Crystal & Space group & experiment & Theory & Formation energy per atom [eV per atom] \\
\hline
low-temperature LaIr2Si2 & - & - & r2SCAN+rVV10 & -1.12 \\
Ti15P2S31 & R3m & - & HSE06+D3 & -1.29 \\
SnSe2 & R-3m & SnSe2 (P-3m1): formation enthalpy = -120 kJ/mol (298 K, thermochemical tables) & r2SCAN+rVV10 & -0.43 \\
CuHf3V8O24 & P-1 & - & hybrid DFT (HSE06) & -2.69 \\
CsCuHfSe2S & Cmcm & - & hybrid DFT (HSE06) & -1.34 \\
FeGa & Pmna & - & DFT (r2SCAN) & -0.04 \\
ZnGa2SnAs4 & I-42m & - & DFT (r2SCAN) & -0.35 \\
TiV2W4Tl & I4/mmm & - & DFT (r2SCAN) & -0.02 \\
BaNdGaO4 & P2_12_12_1 & - & r2SCAN+U & -3.05 \\
La4Y26HgN30 & I4/mmm & - & DFT (r2SCAN) & -1.85 \\
Zr2Mn2FeAl & Cmcm & - & DFT (r2SCAN) & -0.27 \\
YWSbO6 & P2/c & - & DFT (r2SCAN) & -2.57 \\
Pt15TcPS15 & P1 & - & DFT (r2SCAN) & -0.46 \\
NaIrBi & I4/mmm & - & r2SCAN+rVV10 & -0.03 \\
Mn2PtB2 & Cmmm & - & DFT (r2SCAN) & -0.48 \\
ordered WSe0.5S1.5 & P-6m2 & - & r2SCAN+rVV10 & -0.83 \\
K2Zn21Se22 & P1 & - & r2SCAN+rVV10 & -0.85 \\
TiNi & Pnma & TiNi (phase not stated): formation enthalpy = -15.9 kcal/mol, or -0.345 eV/atom (298 K) & DFT (r2SCAN) & -0.40 \\
LiCaPd & P4/nmm & - & DFT (r2SCAN) & -0.47 \\
LaCoGa & P4/nmm & - & DFT (r2SCAN) & -0.41 \\
GeO2 & P2/m & GeO2 (phase not stated): formation enthalpy = -580 kJ/mol (298 K) & DFT (r2SCAN) & -1.78 \\
WB2 & R-3m & - & DFT (r2SCAN) & -0.35 \\
Sc3In3Se4S2 & Cmcm & - & r2SCAN+rVV10 & -1.42 \\
CuIn11W12O48 & P1 & - & hybrid DFT (HSE06) & -1.82 \\